Computed values

With r²SCAN, we obtain for Cu$_{2}$ScGaO$_{4}$ [R$\bar{3}$m, No. 166] (1:1 superlattice) a formation energy of -2.05 eV per atom. Calculations on graphite (C) [P63/mmc] (+1% biaxial strain in the (0001) plane) with GFN1-xTB (tight binding) yield a cell volume per atom of 8.7 Å3/atom. In experiments on unstrained C (P63/mmc), the volume is 8.82 Å³/atom (diffraction). Calculations on indium nitride (at 3 GPa) with GGA-PBEsol yield a cell volume per atom of 15.1 Å3/atom. In the lab, InN (P63mc) at ambient pressure shows a volume of 15.39 Å³/atom (diffraction). Calculations on lithium nitrate [R$\bar{3}$c, No. 167] (+1.6% biaxial strain parallel to (0001)) with DFT-LDA yield a calculated electronic band gap of 3.01 eV. With GGA-PBEsol, we obtain for rock-salt silver bromide [Fm$\bar{3}$m, No. 225] a unit cell dimension a of 5.673 Å, a mass per unit volume of 6.833 g/cc and an average nearest-neighbor distance of 2.836 Å. Experimentally, it has a = 5.77 Å (sodium chloride structure, 298 K) and a density of 6473 kg/m³ (cubic, 293 K). With revPBE, we obtain for InAl2P2As [I-4m2] (remark: doubtful) a CBM effective mass of 0.34 m₀. With GGA-PBE, we obtain for WC-type NbN [P-6m2] a lowest zone-center optical phonon frequency (negative if imaginary) of 502.3 cm-1. Calculations on InAlN$_{2}$ [P3m1, No. 156] (-2.4% biaxial strain parallel to (10$\bar{1}$0)) with GGA-PBE yield a cell volume per atom of 13.0 Å3/atom. With revPBE, we obtain for NaNGeO [R3m, No. 160] a CBM effective mass of 0.41 m₀. Calculations on half-Heusler LiInSi with MACE-MPA-0+D3(BJ) (machine-learned potential) yield a cell volume per atom of 19.5 Å3/atom. With GGA-PBE, we obtain for ZrTe [P-6m2] (+2.4% uniaxial strain along [0001], other dimensions held) a Fermi velocity averaged over the Fermi surface of 2.615 10⁵ m/s, an elastic strain energy of 7.626 meV/atom and an axial stress under uniaxial loading (tensile positive) of 4.160 GPa. With DFT-LDA, we obtain for B$_{2}$AsSb [P$\bar{4}$m2, No. 115] (-2.25% biaxial strain parallel to (001)) a calculated electronic band gap of 0.51 eV. With PET-OMAD-S (machine-learned potential), we obtain for Sr2SeS [P4/mmm] a bulk elastic modulus of 49 GPa. Calculations on InAl$_{2}$P$_{2}$N [P3m1, No. 156] with DFT-LDA yield a formation energy of -0.50 eV per atom. With PET-MAD-S 1.6 (machine-learned potential), we obtain for SiTiN$_{2}$ [P4/nmm, No. 129] a lowest zone-center optical phonon frequency (negative if imaginary) of -229.8 cm-1. With WC, we obtain for cubic antiperovskite Sr$_{3}$NSb a calculated electronic band gap of 0.21 eV. In experiments on it, the band gap is 1.15 eV (powder, diffuse reflectance). Calculations on gallium nitride with GGA-PBEsol yield a cell volume per atom of 11.4 Å3/atom. Experimentally, it has a volume of 11.52 Å³/atom (diffraction). Calculations on NbTiN$_{2}$ [R3m, No. 160] with GGA-PBEsol yield an orientation-averaged ρλ product of 9.853 10⁻¹⁶ Ω m², a ρλ figure of merit for basal-plane transport of 9.244 10⁻¹⁶ Ω m², a ρλ along the c-axis of 11.35 10⁻¹⁶ Ω m², a ν$_{H}$ of 0.370, a polycrystalline longitudinal elastic wave velocity v$_{l}$ of 7.472 km s⁻¹ and a transverse wave speed c$_{T}$ in a polycrystalline solid of 3.391 km s⁻¹. Calculations on gallium arsenide (at 2 GPa) with PET-OMAD-S (machine-learned potential) yield a cell volume per atom of 22.1 Å3/atom. In experiments on GaAs (F-43m) at ambient pressure, the volume is 22.59 Å³/atom (diffraction). With GGA-PBE, we obtain for aluminum nitride a cell volume per atom of 10.6 Å3/atom. As measured, it has a volume of 10.43 Å³/atom (diffraction). With GGA-PBEsol, we obtain for rubidium fluorosilicate [Fm$\bar{3}$m, No. 225] (lattice fixed to that of K$_{2}$SiF$_{6}$) a CBM effective mass of 0.51 m₀. Calculations on trigonal MoTi2CN2 [P3m1] with GGA-PBEsol yield a lowest zone-center optical phonon frequency (negative if imaginary) of 142.5 cm-1. With r²SCAN, we obtain for γ-zirconium monohydride (+1.5% shear, axes [001] and [100]) a calculated electronic band gap of 0.00 eV. With vdW-DF-cx, we obtain for Hf$_{3}$TiN$_{4}$ [Pm$\bar{3}$m, No. 221] a formation energy of -1.98 eV per atom.